Calculated properties

HSE06 hybrid DFT predicts that SrCdO₂ (Pnma) has a calculated lowest direct band-gap energy E_dir of 2.111 eV.
GFN1-xTB (tight binding) gives ordered GaP₀.₂As₀.₈ (I-4m2) a B0 of 58 GPa.
DFT-LDA predicts that In₂Ga₃P₄Sb (Cm) has a calculated band gap of 0.48 eV.
GGA-PBEsol predicts that Rb₂AuCuSe₂ (C2/m) (fixed Rb₂AuCuTe₂ cell) has a calculated lowest direct band-gap energy E_dir of 1.284 eV.
rev-vdW-DF2 gives Ba2SrMg2As4 (C2/m) an atomic volume of 28.9 Å3/atom.
GGA-PBEsol gives ZrV₃P₂ (I4mm) a D(E) averaged from about 0.2 eV below to about 0.2 eV above EF of 0.831 states/eV per atom, a polycrystalline shear modulus in the Voigt-Reuss-Hill approximation of 66.30 GPa, a polycrystalline Young's modulus (Hill) of 178.5 GPa, a single-crystal elastic constant C11 of 225.4 GPa, a single-crystal elastic constant C12 of 202.0 GPa and a single-crystal elastic constant C13 of 138.8 GPa.
r2SCAN meta-GGA gives Y₆WO₁₂ (R-3) (-2.4% strain applied along the [0001] axis) an atomic volume of 13.3 Å3/atom. Experimentally, unstrained Y6WO12 (R-3) has a volume of 13.45 Å³/atom (diffraction).
PET-OMat-S (machine-learned potential) gives Pt₄Al (I4/m) an atomic volume of 15.3 Å3/atom.
r2SCAN meta-GGA gives Zr₃N₂O₃ (Cmcm) (remark: without LO-TO splitting) a highest phonon wavenumber at q = 0 (without LO–TO splitting) of 708 cm⁻¹.
DD-RSH-CAM gives CaAl₂Te₄ (I422) (fixed SrAl₂Te₄ cell) a calculated band gap of 2.27 eV.
HISS predicts that ordered In₀.₂₅Ga₀.₇₅Sb (Cm) has a calculated band gap of 0.78 eV. Experimentally, In0.25Ga0.75Sb (alloy, F-43m) has a band gap of 0.5 eV (polycrystal, 300 K, electrical and optical).
r2SCAN meta-GGA predicts that ScAuOSe (Cmme) has a directionally averaged hole effective mass (harmonic mean) of 0.258 m_e.
r2SCAN0 predicts that ZnSiN2 (I-42d) (+3% biaxial strain in the (110) plane) has a calculated band gap of 5.42 eV.
r2SCAN+D4 predicts that NaCuC2 (P4/mmm) (+0.5% uniaxial strain along [100]) has a calculated band gap of 1.01 eV.
r2SCAN meta-GGA predicts that InAgSn₈ (C222) (remark: without LO-TO splitting) has a highest phonon wavenumber at q = 0 (without LO–TO splitting) of 135 cm⁻¹.
r2SCAN meta-GGA predicts that Zn3In2Se6 (R3) has a B0 of 43 GPa.
r2SCAN-L gives Sc₂CuIn (P4/mmm) (pressure: 1 GPa) an atomic volume of 19.5 Å3/atom.
HSE06+D3(BJ) gives alpha-Sb₂Te₃ (+1.6% strain applied along the [1-100] axis) (remark: doubtful: the gap is so narrow that the bands may be crossed or inverted) a calculated lowest direct band-gap energy E_dir of 0.050 eV.
PBEsol+DMFT predicts that Sr₂CuO₃ (Immm) (under biaxial strain of +2.4% in the (001) plane, other dimensions fixed) has a calculated band gap of 0.00 eV. Experimentally, unstrained Sr2CuO3 (Immm) has an optical gap of 1.5 eV (roughly, the absorption edge, at an unstated temperature).
TM gives Mn₂N (P6₃/mmc) (pressure: 6 GPa) an atomic volume of 8.5 Å3/atom.
SCAN gives Ti₃CoIr₂Al₆ (Cmmm) a D(E) averaged from about 0.4 eV below to about 0.4 eV above EF of 0.599 states/eV per atom.
r2SCAN meta-GGA gives Cs₃TlF₄ (R3m) ((0001) plane strained biaxially by -2%) a calculated band gap of 4.57 eV.
vdW-DF3-opt2 predicts that Cu₂In₂S₃Te (C2) has an atomic volume of 23.3 Å3/atom.
rVV10 gives HfZrS₂Se₂ (C2/m) an atomic volume of 24.6 Å3/atom.
PBEsol+U gives Cu₃N (Pm-3m) ((110) plane strained biaxially by +2.4%) a lowest q = 0 optical phonon frequency ν_opt (minus sign if imaginary) of 82.57 cm⁻¹.
GGA-PBEsol gives TaAu3 (Pmmn) a formation energy from the elements of -0.07 eV per atom.
GGA-PBEsol predicts that FrCsAt₂ (P4/mmm) has a B0 of 12 GPa.
MS-PBEl predicts that Mo₂PdTe₃Se₃ (R3) has a D(E) averaged from about 0.2 eV below to about 0.2 eV above EF of 0.763 states/eV per atom and a largest atomic spin magnetic moment of 0.001 μ_B.
optB88-vdW predicts that L12 Pt₃In (Pm-3m) (remark: without LO-TO splitting) has a highest phonon wavenumber at q = 0 (without LO–TO splitting) of 175 cm⁻¹.
SOGGA gives Sc₂ZnGa (Fm-3m) a D(E) averaged from about 0.2 eV below to about 0.2 eV above EF of 0.657 states/eV per atom and a mean Fermi velocity ⟨vF⟩ of 3.082 10⁵ m/s.
DFT-LDA gives Fe₂PtPd (P4/mmm) ((001) plane strained biaxially by +1.6%) a magnetic moment per atom of 1.58 μB/atom.
SevenNet-l3i5 (machine-learned potential) gives Cd2Hg2SeS2Te (Pm) (-1% uniaxial strain along [010]) an atomic volume of 29.8 Å3/atom.